HfPt6Cu (Fm-3m)
functional: PBE
atomic volume: 16 Å^3/atom

rock-salt LuS (Fm-3m)
functional: PBE
atomic volume: 20 Å^3/atom
observed: volume 19.12 Å³/atom (diffraction)

Ag3BO3 (silver orthoborate) (R32)
functional: r2SCAN
atomic volume: 13 Å^3/atom
observed: volume 13.59 Å³/atom (diffraction)

TmTa3O6 (R32)
functional: r2SCAN
atomic volume: 12 Å^3/atom

KCuThS3 (Cmcm)
functional: HSEsol
atomic volume: 24 Å^3/atom

Ta3OsB3 (Cmcm), non-spin-polarized
functional: r2SCAN
atomic volume: 12 Å^3/atom

CsI3 (cesium triiodide) (Pnma)
functional: r2SCAN+rVV10
atomic volume: 46 Å^3/atom
observed: volume 47.45 Å³/atom (diffraction)

Ba4PbBiO8 (C2/m)
functional: r2SCAN
atomic volume: 18 Å^3/atom

calcite-type GaBO3 (R-3c)
functional: r2SCAN+rVV10
atomic volume: 9 Å^3/atom
observed: volume 8.53 Å³/atom (100 K, diffraction)

Li2FeO3 (R3)
functional: r2SCAN+U
atomic volume: 9 Å^3/atom

YPtGe3 (Cmmm)
functional: r2SCAN
atomic volume: 20 Å^3/atom

CsTlPb (I-42m)
functional: r2SCAN
atomic volume: 43 Å^3/atom

Cr3OsO6(OH)2 (C2/m)
functional: r2SCAN
atomic volume: 9 Å^3/atom

InAs (indium(III) arsenide) (Pm-3m)
functional: PBE
atomic volume: 23 Å^3/atom
observed: InAs (F-43m): volume 27.79 Å³/atom (diffraction)

NaCuCd (Imma)
functional: r2SCAN
atomic volume: 19 Å^3/atom

Cs3NaBe2F8 (P-3m1)
functional: r2SCAN
atomic volume: 17 Å^3/atom

LiMgBN2 (I-4m2)
functional: r2SCANh
atomic volume: 13 Å^3/atom

Ge2SeS3 (C2)
functional: r2SCANh
atomic volume: 25 Å^3/atom

CsFeGeO4 (P321)
functional: r2SCAN+U
atomic volume: 18 Å^3/atom

Zr2SBr2 (R-3m)
functional: r2SCAN+rVV10
atomic volume: 22 Å^3/atom

BiMgO2Cl (P4mm)
functional: r2SCAN+rVV10
atomic volume: 18 Å^3/atom

HgWO4 (mercury(II) tungstate) (I41/a)
functional: r2SCANh
atomic volume: 13 Å^3/atom
observed: HgWO4 (C2/c): volume 13.47 Å³/atom (295 K, diffraction)

LiTaO2 (P63/mmc)
functional: PBE
atomic volume: 10 Å^3/atom

RbIr2Si2 (I4/mmm)
functional: r2SCAN
atomic volume: 22 Å^3/atom